Crystal, Symmetry, System, Method, Remark, E_vac − E_VBM [eV], lab value
Be3HgS2Se2, No. 160, "(11-20) face, 9.1 Å film", PBEsol, -, 5.30, -
layered hexagonal AlN, -, "(11-20) face, 6.6 Å film", PBE, -, 5.00, "AlN (P63mc): ionisation energy = 9.5 eV (air-exposed epitaxial film, unchanged after sputter and anneal, synchrotron ARUPS)"
BiSbSeTe2, No. 160, "ultrathin sheet, 2 layers", PBE+D3(BJ), doubtful, 4.83, -
KMgAs, No. 186, "(11-20) face, 4.5 Å film", PBEsol, -, 3.00, -
TaNbO5, No. 31, "(100) face, 7.7 Å film", PBEsol, -, 6.54, -
InTe, No. 194, "ultrathin sheet, 1 layer", HSE06@PBE, -, 5.80, -
Rb4PdPtC4, No. 12, "(010) face, 8.0 Å film", r2SCAN, -, 2.48, -
ordered Mg0.5Cd0.5Te, No. 160, "(11-20) face, 4.6 Å film", PBEsol, -, 5.67, -
wurtzite ZnO, P63mc, "(10-10) surface, 5.7 Å film", PBEsol+D3, -, 5.97, ionisation energy = 8 eV ((10-10) face)
NbVO5, No. 8, "(010) face, 9.3 Å film", RPBE, -, 6.33, -
SrZrO3, Pnma, "(001) surface, 8.6 Å film", r2SCAN, -, 6.00, -
SnPtS4, No. 12, "ultrathin sheet, 3 layers", rev-vdW-DF2, -, 6.17, -
BeZn2SSe2, No. 156, "(11-20) face, 9.5 Å film", r2SCAN+D4, -, 6.03, -
WMoO6, Pm, "sheet, 2 layers", rev-vdW-DF2, doubtful, 9.02, -
BN, P-6m2, "sheet, 4 layers", revTPSS, doubtful, 5.85, -
ordered WSe1.75S0.25, No. 160, "ultrathin sheet, 1 layer", HSE06@PBE, doubtful, 5.19, -
SrHfCO, No. 160, "(11-20) face, 5.2 Å film", HSE06@PBE, -, 3.20, -
SnPt2S2Se4, No. 5, "ultrathin sheet, 2 layers", r2SCAN+D3(BJ), -, 6.01, -
chalcopyrite AgInS2, -, "(110) face, 4.2 Å film", HSE06@PBE, -, 6.89, -
tetragonal SrTiO3, -, "(100) face, 8.3 Å film", PBE, -, 6.07, "SrTiO3 (cubic perovskite, Pm-3m): ionisation energy = 7.5 eV ((001) face, photoelectron spectroscopy)"
Si3GeSn2, No. 44, "(100) face, 8.2 Å film, hydrogen-capped", PBE, -, 4.36, -
KInS2, No. 166, "(11-20) face, 7.9 Å film", PBE0@PBE, -, 6.28, -
CdHgSSe, No. 160, "(11-20) face, 6.5 Å film", PBE, -, 5.61, -
cubic SrF2, No. 225, "(111) face, 10.0 Å film", PBE0@PBE, -, 9.91, "SrF2 (Fm-3m): ionisation energy = 10.96 eV (printed as work function, counted from valence band top)"